DFT results

HSE06 gives B1 barium monotelluride(110) surface (film thickness 19.7 Å) a computed energy gap of 1.9 eV.

PBEsol predicts that manganese monotelluride(11-20) surface (No. 194) (film thickness 8.3 Å) (remark: not the ground state) has a work function φ of 4.5 eV. Measurements on MnTe (P63mc) find a work function of 4.2 eV (film, UPS).

LDA predicts that Be6TeSe5 (No. 8) has a mean bond length at the Se site for 4-fold coordination of 2.218 Å and a mean bond length at the Te site for 4-fold coordination of 2.366 Å.

BLYP gives Ga2CO (P3m1) (remark: doubtful: it includes the strain energy of another functional's geometry) a formation enthalpy of -0.5 eV/atom.

PBE predicts that ordered W0.5Mo0.5N(11-20) surface (No. 156) (film thickness 8.7 Å) has a work function φ of 3.9 eV.

r²SCAN gives the point defect Cd_{Au}^0 in Li2AuCd (No. 225) (32 atoms per supercell) a mean density of states in a window of roughly ±0.4 eV centred on EF of 0.280 states/eV per atom.

r²SCAN gives SnSi4GeC6 (No. 8) a ρ of 4.529 g/cc, an average nearest-neighbour interatomic distance of 1.905 Å, a unit-cell edge length a of 16.58 Å, a cell parameter along the b axis of 3.186 Å, a lattice constant c of 5.533 Å and a conventional unit cell angle β of 109.5 °.

PW91 gives InGa2As3 (I-4m2) a computed energy of the lowest unoccupied state relative to the highest occupied state of 0.032 eV.

r2SCAN+rVV10 predicts that a neutral Se-on-Mo antisite (next to 6 S) in MoWS3Se (P3m1) (36-atom cell, from the pure elements) (remark: doubtful: it includes the strain energy of another functional's geometry) has a defect formation enthalpy ΔHf of 6.3 eV.

PET-OMat-S (machine-learned potential) predicts that TiSn3S4TeSe3 (No. 160) has a formation enthalpy of -0.5 eV/atom.

PBEsol predicts that Ti3CN2(100) surface (No. 12) (film thickness 4.5 Å) has a work function φ of 3.8 eV.

PBE+D3(BJ) gives the point defect Si_{C} in a sheet of carbon (1-in-32 replacement) (remark: doubtful) an electron affinity (EA) of 4.0 eV.

rSCAN predicts that ScGe2SbTe5 (No. 156) has a computed width of the largest electronic gap close to EF of 0.365 eV and a computed energy of the lowest unoccupied state relative to the highest occupied state of 0.365 eV.

PBEsol gives the (110) facet of galena (lead monosulfide) (film thickness 10.4 Å) an average nearest-neighbour interatomic distance of 2.831 Å, a film thickness (nucleus to nucleus) of 8.133 Å and a shortest interatomic contact of 2.797 Å.

PBE gives the point defect Cu_{i}^0 in wurtzite zinc monoxide (36-atom simulation cell, Zn-rich chemical potentials) a defect formation enthalpy ΔHf of 3.3 eV.

PBE gives the point defect Ni_{Co} in fluorite-type cobalt disilicide (No. 225) (1-in-8 replacement) a mean density of states in a window of roughly ±0.4 eV centred on EF of 0.298 states/eV per atom.

HSE06@PBE gives β-NbNO(010) surface (film thickness 10.0 Å) an ionization energy of 3.8 eV.

PBEsol predicts that a (110) film of MnCo2Si (about 8 Å thick) has a unit-cell edge length a of 3.932 Å, a cell parameter along the b axis of 5.560 Å, an average nearest-neighbour interatomic distance of 2.349 Å and a vertical distance between the top and bottom atoms of 6.112 Å.

PBE predicts that a (100) film of TaPO5 (about 10 Å thick (on the ordered crystal's own axes)) has an electron affinity (EA) of 5.0 eV.

PBEsol predicts that CsCd4P3(11-20) surface (No. 166) (film thickness 10.9 Å) has a surface energy of 0.5 J/m².

PBE+D3(BJ) predicts that the point defect Vac_{Sr}^0 in SrCu4As2 (No. 166) (28-atom simulation cell, with respect to the elemental phases) (remark: doubtful: it includes the strain energy of another functional's geometry) has a defect formation enthalpy ΔHf of 3.3 eV.

PET-OMat-S+D3(BJ) (machine-learned potential) predicts that ordered SnS0.8Se1.2 (No. 164) has a K0 of 31 GPa.

PBEsol gives β-tritin tetranitride (No. 176) a volume per atom of 17 Å^3/atom.

PBEsol gives cubic barium zirconium oxide (No. 221) a computed width of the largest electronic gap close to EF of 3.164 eV and a computed energy of the lowest unoccupied state relative to the highest occupied state of 3.164 eV. Experimentally, it has a band gap of 4.8 eV (cubic perovskite, powder, UV-visible spectroscopy).

PET-MAD-S 1.6 (machine-learned potential) gives Zn2SiGeN4 (Pc) a formation enthalpy of -0.7 eV/atom.

GFN1-xTB (tight binding) gives Mo2WS6 (No. 8) (remark: doubtful: it relaxed to a cell whose proportions differ from the given one's by over 8%) a computed energy gap of 1.2 eV.

PBE+D3(BJ) predicts that Sn4S6TeSe (Pm) has a formation enthalpy of -0.4 eV/atom.

PET-OMat-S (machine-learned potential) predicts that a neutral As vacancy in In3P2As (P3m1) (24-atom cell, from the pure elements) has a defect formation enthalpy ΔHf of 2.1 eV.

PBE predicts that the (100) surface of Si3CGe2 (Imm2) (3.6 Å film) has an average nearest-neighbour interatomic distance of 2.000 Å, a film thickness (nucleus to nucleus) of 2.900 Å and a shortest interatomic contact of 1.807 Å.

r²SCAN predicts that CoCuAl2 (Cmmm) (remark: doubtful) has a mean density of states in a window of roughly ±0.4 eV centred on EF of 0.564 states/eV per atom.

LDA gives Al4As3P (Pm) a volume per atom of 22 Å^3/atom.

PBEsol gives Ag2In5 (C2/m) a unit-cell edge length a of 10.07 Å, a cell parameter along the b axis of 4.344 Å, a lattice constant c of 7.205 Å, a ρ of 8.448 g/cc, an average nearest-neighbour interatomic distance of 3.057 Å and a conventional unit cell angle β of 99.97 °.